YTaO4 [P2/c], (010) surface, 5.4 Å film by PBE0@PBE → computed energy gap 7.5 eV [experiment: YTaO4 (P2/c): optical gap = 5.1 eV (at an unstated temperature, from absorption and luminescence, on a powder)]
Zr4CP4 [I4/mmm, No. 139], (100) facet, 9.2 Å thick film by PBEsol → computed energy gap 0.0 eV
CdI2-type PtO2 by PBEsol → computed energy gap 1.3 eV [experiment: PtO2 (P-3m1): band gap = 1.3 eV (film, optical)]
InSbTe3, 2D form by HSE06 → computed energy gap 0.7 eV
NaSr3IrO6 [R-3c, No. 167] by LDA → computed energy gap 0.0 eV
AlAs, (110) slab, roughly 8 Å in thickness, outermost As sites occupied by Sb by HSE06 → computed energy gap 1.2 eV
WN [P63mc, No. 186], (10-10) facet, 5.0 Å thick film by WC → computed energy gap 0.0 eV
Sn [P63/mmc, No. 194], (0001) facet, 3.8 Å slab, dangling bonds saturated with H by PBE+D3(BJ) → computed energy gap 0.5 eV [experiment: bulk Sn (Fd-3m): band gap = 0 eV (at an unstated temperature)]